Simulation summary

[r2SCAN meta-GGA] TaCo2B2 [No. 69]: volume = 9.5 Å³/atom
[GGA-PBEsol] Cs2NaInH6 [Fm-3m]: volume = 16.6 Å³/atom
[SevenNet-l3i5 (machine-learned potential)] CaSnTe2 [No. 123]: volume = 33.0 Å³/atom
[GGA-PBEsol] wurtzite ZnO: volume = 11.8 Å³/atom; vs lab value: volume 11.90 Å³/atom (293 K, diffraction)
[r2SCAN meta-GGA] BaSrB2S5 [No. 1]: volume = 26.9 Å³/atom
[HSE06 hybrid DFT] Zn2SnSiAs3P [No. 1]: volume = 22.8 Å³/atom
[HSE06 hybrid DFT] PdCu [C2/m]: volume = 13.5 Å³/atom; vs lab value: PdCu (Pm-3m): volume 13.34 Å³/atom (diffraction)
[mBEEF] Hf2Cr3Pt [No. 166]: volume = 14.7 Å³/atom